DFT results

## A15 V3Ga, +3% biaxial strain parallel to (001), zero out-of-plane strain
GGA-PBEsol results
density of states within about 0.2 eV of the Fermi level: 1.784 states/eV per atom
energy relative to the unstrained cell: 25.51 meV/atom
mean in-plane stress, positive in tension: 9.779 GPa

## scheelite-type LuVO4
PBEsol+U results
theoretical band gap: 2.9 eV
lab value: LuVO4 (I41/amd): optical gap 3.76 eV (at an unstated temperature, by optical absorption, on a single crystal)